Computed values

Li2GaPTe(110) slab in P4/mmm, 7.6 Å thick
functional: DFT (PBEsol)
remark: doubtful
density of electronic states g(E) within roughly 0.2 eV on either side of the Fermi level: 0.378 states/eV per atom

HfTiSi2(010) slab in P2_1/m, 7.4 Å thick
functional: DFT (PBEsol)
density of electronic states g(E) within roughly 0.2 eV on either side of the Fermi level: 0.618 states/eV per atom

hcp Rh(0001) slab in P6_3/mmc, 6.6 Å thick
functional: DFT (LDA)
density of electronic states g(E) within roughly 0.2 eV on either side of the Fermi level: 2.183 states/eV per atom

Se(110) slab in Pbam, 10.9 Å thick
functional: r2SCAN+D4
remark: doubtful
density of electronic states g(E) within roughly 0.2 eV on either side of the Fermi level: 0.404 states/eV per atom

Ni3In2Bi2(001) slab in C2/m, 15.7 Å thick
functional: r2SCAN+SOC
density of electronic states g(E) within roughly 0.2 eV on either side of the Fermi level: 0.512 states/eV per atom

Zr2SiGe in Pmn2_1
functional: DFT (PBE)
density of electronic states g(E) within roughly 0.2 eV on either side of the Fermi level: 0.237 states/eV per atom

TiVSi4(010) slab in Amm2, 5.2 Å thick
functional: DFT (PBEsol)
density of electronic states g(E) within roughly 0.2 eV on either side of the Fermi level: 0.730 states/eV per atom

PtPdGeSi(001) slab in P2_1/m, 18.2 Å thick
functional: DFT (r2SCAN)
density of electronic states g(E) within roughly 0.2 eV on either side of the Fermi level: 0.264 states/eV per atom

Ta2O5, (010) film, about 13 Å thick, with S for the outermost O
functional: DFT (PBEsol)
density of electronic states g(E) within roughly 0.2 eV on either side of the Fermi level: 0.284 states/eV per atom

HfTa2C3(001) slab in Immm, 19.2 Å thick
functional: DFT (PBEsol)
density of electronic states g(E) within roughly 0.2 eV on either side of the Fermi level: 0.284 states/eV per atom

InAl3As4(100) slab in I4/mmm, 10.7 Å thick
functional: DFT (PBEsol)
density of electronic states g(E) within roughly 0.2 eV on either side of the Fermi level: 0.483 states/eV per atom

NbSiAs in P4/nmm
functional: DFT (r2SCAN)
density of electronic states g(E) within roughly 0.2 eV on either side of the Fermi level: 0.171 states/eV per atom

TiPtSTe3 in Pm, sheet, 1 layer
functional: PBE+D3(BJ)
density of electronic states g(E) within roughly 0.2 eV on either side of the Fermi level: 0.268 states/eV per atom

PtNiAl3(11-20) slab in P3m1, 4.1 Å thick
functional: r2SCAN+rVV10
remark: doubtful
density of electronic states g(E) within roughly 0.2 eV on either side of the Fermi level: 0.496 states/eV per atom

NiCu2Al(110) slab in F-43m, 10.1 Å thick
functional: DFT (r2SCAN)
density of electronic states g(E) within roughly 0.2 eV on either side of the Fermi level: 0.460 states/eV per atom

Sc2Pt3Si2(010) slab in Pbam, 13.0 Å thick
functional: DFT (PBEsol)
density of electronic states g(E) within roughly 0.2 eV on either side of the Fermi level: 0.412 states/eV per atom

MnCuZn2(110) slab in P4/mmm, 3.8 Å thick
functional: DFT (LDA)
density of electronic states g(E) within roughly 0.2 eV on either side of the Fermi level: 0.667 states/eV per atom
electron spin polarization in an energy window around EF: -56.78 %
maximum atom-resolved spin moment: 3.779 Bohr magnetons

θ-TaN in P-6m2
functional: DFT (PBE)
density of electronic states g(E) within roughly 0.2 eV on either side of the Fermi level: 0.034 states/eV per atom

RuO2(001) slab in P4_2/mnm, 9.3 Å thick
functional: DFT (PBEsol)
density of electronic states g(E) within roughly 0.2 eV on either side of the Fermi level: 0.433 states/eV per atom

BaZrTe6 in Amm2, sheet, 1 layer
functional: vdW-DF-cx
density of electronic states g(E) within roughly 0.2 eV on either side of the Fermi level: 0.385 states/eV per atom

Fe3Si(110) slab in Fm-3m, 9.9 Å thick
functional: DFT (r2SCAN)
density of electronic states g(E) within roughly 0.2 eV on either side of the Fermi level: 0.740 states/eV per atom
electron spin polarization in an energy window around EF: -34.08 %
maximum atom-resolved spin moment: 2.849 Bohr magnetons

D1a MoNi4(110) slab, 4.1 Å thick
functional: WC
density of electronic states g(E) within roughly 0.2 eV on either side of the Fermi level: 1.428 states/eV per atom

epsilon-Fe(0001) slab, 7.6 Å thick
functional: DFT (LDA)
remark: doubtful
density of electronic states g(E) within roughly 0.2 eV on either side of the Fermi level: 1.586 states/eV per atom

WGeSi(100) slab in C2/m, 12.4 Å thick
functional: DFT (PBEsol)
density of electronic states g(E) within roughly 0.2 eV on either side of the Fermi level: 0.458 states/eV per atom

ZrLi(100) slab in P4/nmm, 9.0 Å thick
functional: DFT (PBEsol)
density of electronic states g(E) within roughly 0.2 eV on either side of the Fermi level: 0.880 states/eV per atom

Au4Ag in Immm, (001) surface, 14.7 Å film
functional: DFT (PBEsol)
density of electronic states g(E) within roughly 0.2 eV on either side of the Fermi level: 0.286 states/eV per atom

Cu3Au-type HfRh3(111) slab, 4.5 Å thick
functional: optB86b-vdW
density of electronic states g(E) within roughly 0.2 eV on either side of the Fermi level: 1.230 states/eV per atom

VO2, (100)-oriented slab, approx. thickness 11 Å, Se instead of the outermost O
functional: vdW-DF-cx
density of electronic states g(E) within roughly 0.2 eV on either side of the Fermi level: 0.463 states/eV per atom
electron spin polarization in an energy window around EF: 83.29 %
maximum atom-resolved spin moment: 1.330 Bohr magnetons

Ag in Fm-3m, (001) surface, 8.2 Å film
functional: SCC-DFTB (tight binding)
density of electronic states g(E) within roughly 0.2 eV on either side of the Fermi level: 0.279 states/eV per atom

PdSi, (100)-oriented slab, approx. thickness 11 Å, Al instead of the outermost Si
functional: DFT (PBEsol)
density of electronic states g(E) within roughly 0.2 eV on either side of the Fermi level: 0.471 states/eV per atom

YB2, (11-20) film, about 12 Å thick, with Lu for the outermost Y
functional: DFT (PBEsol)
density of electronic states g(E) within roughly 0.2 eV on either side of the Fermi level: 0.359 states/eV per atom

Co2B in I4/mcm
functional: DFT (PBE)
density of electronic states g(E) within roughly 0.2 eV on either side of the Fermi level: 1.009 states/eV per atom
electron spin polarization in an energy window around EF: -48.89 %
maximum atom-resolved spin moment: 1.099 Bohr magnetons
measured: ordered moment = 0.76 μB (tetragonal I4/mcm, for Co, magnetization)